Simulation summary

Fe3Ga (I4/mmm) by DFT (r2SCAN) → nearest neighbours (Fe–Fe) 2.53 Å, nearest neighbours (Fe–Ga) 2.53 Å
calcium iridium germanide (CaIr2Ge2) (P4/nmm) by DFT (r2SCAN) → resistivity times mean free path along worst axis 52.4 ×10⁻¹⁶ Ω m²
MgSe (P63/m) by r2SCAN+rVV10 → shear modulus 10.4 GPa, Young's modulus 28.4 GPa, Poisson ratio 0.37, density 2.73 g/cm³, hydrostatic bulk modulus 36.9 GPa, universal anisotropy index 0.14 [lab value: MgSe (Fm-3m): bulk modulus 62.8 GPa (powder, energy-dispersive X-ray diffraction under pressure); MgSe (phase not stated): density 4.21 g/cm³]
scandium indium boride (Sc2InB2) (Cmmm) by DFT (r2SCAN) → mean Bader basin volume (Sc) 10.8 Å³, mean Bader basin volume (In) 26.3 Å³, mean Bader basin volume (B) 12.7 Å³